Simulation summary

| Crystal | Symmetry | System | experiment | Theory | Remark | Bulk modulus [GPa] |
|---|---|---|---|---|---|---|
| inverse spinel MgGa2O4 | Imma | - | MgGa2O4 (spinel, Fd-3m): bulk modulus = 192 GPa (single crystal, 298 K, calculated from measured stiffnesses) | MACE-MPA-0 (machine-learned potential) | - | 167 |
| WN | P63mc | - | WN (P-6m2): bulk modulus = 342 GPa (powder, hydrostatic volume compression) | rev-vdW-DF2 | - | 309 |
| ordered KCaAs₀.₅Sb₀.₅ | P4mm, #99 | - | - | DFT (LDA) | - | 23 |
| skutterudite IrSb₃ | - | - | bulk modulus = 105 GPa (skutterudite) | PET-OMAD-S (machine-learned potential) | - | 100 |
| periclase (MgO) | - | - | bulk modulus = 160 GPa (NaCl-type cubic, powder, 300 K, synchrotron XRD in diamond-anvil cell) | PET-MAD-S 1.6 (machine-learned potential) | - | 163 |
| Co | Fm3̄m, #225 | - | bulk modulus = 187 GPa (fcc) | DFT-PBE | - | 204 |
| ordered PdGe₀.₂₅Si₀.₇₅ | Pm, #6 | - | - | SevenNet-l3i5 (machine-learned potential) | - | 146 |
| Li₅ZrNAs₂ | P4/mmm, #123 | - | - | DFT-PBEsol | - | 66 |
| Fe₄Ir₂PtNi | C2/m, #12 | - | - | MACE-MPA-0 (machine-learned potential) | - | 192 |
| IrO₂ | P4₂/mnm, #136 | - | - | MACE-MPA-0 (machine-learned potential) | - | 256 |
| ZnGeH₆ | Imma, #74 | - | - | PET-OMat-S (machine-learned potential) | - | 27 |
| Cd₃SeTe₂ | P3m1, #156 | - | - | DFT-PBE | - | 38 |
| In₆PAs₅ | Cm, #8 | - | - | MACE-MPA-0 (machine-learned potential) | - | 55 |
| ordered Ta₀.₅Nb₀.₅CrAlC | P3m1, #156 | - | - | SevenNet-l3i5 (machine-learned potential) | - | 163 |
| Pb4P | I4/mmm | - | - | DFT-PBE | - | 35 |
| rocksalt NbC | Fm3̄m, #225 | on the lattice of NbN | unstrained NbC (Fm-3m): bulk modulus = 320 GPa (298 K, isothermal) | SevenNet-l3i5 (machine-learned potential) | - | 347 |
| MgZnCl4 | P2/m | - | - | PBE+D3(BJ) | - | 24 |
| WVO₄ | Cmmm, #65 | - | - | PET-OMat-S (machine-learned potential) | doubtful: it relaxed to a cell whose proportions differ from the given one's by over 8% | 211 |
| HgSiNP | P3m1, #156 | - | - | DFT-PBE | - | 87 |
| Rb4AsF | R-3m | - | - | SevenNet-0 (machine-learned potential) | - | 18 |
| wurtzite AlAs | - | - | AlAs (zincblende, F-43m): bulk modulus = 77 GPa | PET-MAD-S 1.6 (machine-learned potential) | - | 69 |
| CaZn3O4 | I-42m | - | - | DFT-PBEsol | - | 125 |
| ZrSiTe | P4/nmm, #129 | - | bulk modulus = 40.9 GPa (single crystal, high-pressure single-crystal X-ray diffraction) | DFT (LDA) | - | 64 |
| Mg₂HfSiO₆ | R3, #146 | - | - | r²SCAN+D3(BJ) | - | 174 |